First-principles data

Si7C (space group P-4m2), -2.4% biaxial strain in the (110) plane by r2SCAN -> calculated band gap 0.00 eV
D019 YMg3 by r2SCAN -> electrical resistivity at 300 K 31.1 μΩ·cm
orthorhombic ordered MoSn1.5Ge0.5 (space group Fmm2) by HSE06 -> lowest q = 0 optical phonon frequency ν_opt (minus sign if imaginary) 110.4 cm^-1
tetragonal Zn5Ni4Ag (space group P4/mmm) by PBEsol+DMFT -> maximum dynamically screened moment of a d shell in the paramagnetic state 0.050 Bohr magnetons, largest instantaneous d-electron local moment 0.905 Bohr magnetons, quasiparticle mass renormalization 1.223
monoclinic ScIn2AsS3 (space group Cm) by SCAN+rVV10 -> mean atomic volume 27.7 Å^3/atom
orthorhombic FeB (space group Cmcm) by HSE06 -> net magnetic moment μ 1.31 μ_B/atom; vs experiment: FeB (beta-FeB type, Pnma): saturation moment per atom 0.55 μB (4 K, magnetometry)
orthorhombic SnInNi (space group Ima2) by LDA -> near-Fermi-level density of states (DOS, window half-width ≈ 0.4 eV) 0.414 states/eV per atom
rhombohedral ordered Rb2S0.5Se0.5 (space group R-3m) by r2SCAN -> electron effective mass m* 0.34 m_e
TiTaWAl (space group Imm2) by PBEsol (remark: doubtful: differences from other cells or methods may come from unequal k-meshes, smearings or other settings) -> highest phonon frequency at q = 0 for the cell used in the calculation 341.5 cm^-1
orthorhombic Al2InN3 (space group Cmc21) by HSE06 -> calculated lowest direct bandgap 3.509 eV
tetragonal ordered Mg0.5Cd0.5Te (space group P-4m2), +1.5% biaxial strain in the (001) plane by PBEsol -> mean atomic volume 34.1 Å^3/atom
triclinic BiLa3Sc4O12 (space group P1), -1% biaxial strain in the (001) plane by r2SCAN -> E_strain 2.035 meV per atom, ⟨σ∥⟩ (tension positive) -2.493 GPa
CaGe4O9 (space group C2), -0.5% biaxial strain in the (010) plane by HSE06 -> calculated band gap 5.22 eV
rhombohedral CoFrF6 (space group R-3) by PBEsol -> net magnetic moment μ 0.25 μ_B/atom
hexagonal HgO (space group P63mc) by SevenNet-l3i5 (machine-learned potential) (remark: doubtful) -> mean atomic volume 18.1 Å^3/atom; vs experiment: HgO (Imm2): volume 16.13 Å³/atom (diffraction)
hexagonal GaTi6Si (space group P-6m2) by WC -> near-Fermi-level density of states (DOS, window half-width ≈ 0.2 eV) 0.761 states/eV per atom
cubic CuMoTi2 (space group Fm-3m) by AM05 -> near-Fermi-level density of states (DOS, window half-width ≈ 0.2 eV) 0.776 states/eV per atom, mean carrier speed at the Fermi energy 3.730 10⁵ m/s
tetragonal NiPdFe (space group I4mm) by r2SCAN -> lowest q = 0 optical phonon frequency ν_opt (minus sign if imaginary) 136.4 cm^-1
tetragonal ZnLiSbO4 (space group I-4) by PBEsol (remark: doubtful) -> direction-averaged hole mass mh (harmonic mean) 4.450 m_e
W4GeSi7 (space group Pmm2) by SevenNet-l3i5 (machine-learned potential) -> bulk modulus B 218 GPa
triclinic In4S2Te3Se (space group P1) by DD-RSH-CAM -> calculated band gap 2.14 eV
monoclinic Se (space group C2/m), at 4 GPa by r2SCAN+D3(BJ) -> mean atomic volume 22.6 Å^3/atom; vs experiment: Se (P21/c) at ambient pressure: volume 28.47 Å³/atom (173 K, diffraction)
tetragonal Al2NiPtIr2 (space group P4mm) by HSE06 -> E_form -0.68 eV per atom
Pd2P4SO11 (space group P2) by r2SCAN -> mean atomic volume 14.6 Å^3/atom